Simulation summary

Li4CuAsF3 [P6/mmm] was studied in PET-MAD-S 1.6 (machine-learned potential), where its compression modulus equals 43 GPa. Within DFT (PBEsol), wurtzite gallium(III) nitride [P63mc] is found to have a lowest q = 0 optical phonon frequency ν_opt (minus sign if imaginary) of 137.9 1/cm, a mean clamped-ion dielectric constant of 5.832 and a long-wavelength index of refraction (isotropic average) of 2.415. In experiments on it, the electronic permittivity is 5.35 and the refractive index is 2.6 (at 400 nm). VInAs [C2] was studied in DFT (PBEsol), where its volume per atom equals 17.6 Å3/atom. A sheet of WS2 was studied in r2SCAN meta-GGA, where its ionization energy equals 5.92 eV. zinc-blende indium(III) phosphide was studied in r2SCAN meta-GGA, where its compression modulus equals 65 GPa. Measurements on it find a bulk modulus of 71 GPa (from measured elastic constants). CdSn5Se6 [Pmm2] was studied in rVV10, where its D_calc equals 5.844 g cm⁻³, its mean nearest-neighbour distance equals 2.918 Å, its lattice parameter a equals 4.268 Å, its b equals 12.80 Å, its length of lattice vector c equals 6.134 Å and its average of the 3 shortest interatomic distances from the Se site equals 2.963 Å. Within DFT (PBEsol), a nanosheet of ZrAsBr (+2% in-plane biaxial strain) (remark: without LO-TO splitting) is found to have a highest-frequency Γ mode without LO–TO splitting of 256 1/cm. Within DFT (PBEsol), GeSi7 [Pm] (-2.4% uniaxial strain along [001]) (remark: without LO-TO splitting) is found to have a highest-frequency Γ mode without LO–TO splitting of 504 1/cm.